DFT results

According to GGA-PBE, Sn2GeTe3 (P-3m1, #164) has an average volume per atom of 30.7 Å³/atom.

According to GFN1-xTB (tight binding), In6SbAs5 (P3m1, #156) has an average volume per atom of 29.2 Å³/atom.

According to PET-OMAD-S (machine-learned potential), AlInN2 (Cm, #8) has an average volume per atom of 12.8 Å³/atom.

According to GGA-PBE, Mo3Ta2CN4 (P3m1, #156) has an average volume per atom of 10.6 Å³/atom.

According to PET-MAD-S 1.6 (machine-learned potential), In4PAs3 (Pmm2) has an average volume per atom of 27.7 Å³/atom.

According to r²SCAN, InBC (P-6m2, #187) has an average volume per atom of 12.3 Å³/atom.

According to optB88-vdW, SnHfTe4 (P-3m1, #164) has an average volume per atom of 33.3 Å³/atom.

In the lab, NbN (Fm-3m) at ambient pressure shows a volume of 10.50 Å³/atom (diffraction). According to rVV10, cubic niobium nitride (at 8 GPa) has an average volume per atom of 10.8 Å³/atom.

Experimentally, KNbO3 (P4mm) has a volume of 12.98 Å³/atom (diffraction). According to DFT-LDA, rhombohedral potassium niobate (R3m, #160) has an average volume per atom of 12.5 Å³/atom.

At the Stillinger-Weber (force field) level, Cd2SSe (P-4m2) shows an average volume per atom of 26.2 Å³/atom.

According to PBE+U, Li3Cr2SbO6 (C2/m) has an average volume per atom of 10.6 Å³/atom.

In the lab, unstrained SrNbO3 (Pnma) shows a volume of 13.07 Å³/atom (diffraction). At the GGA-PBEsol level, cubic perovskite SrNbO3 (Pm-3m) (-2% uniaxial strain along [001]) shows an average volume per atom of 12.8 Å³/atom.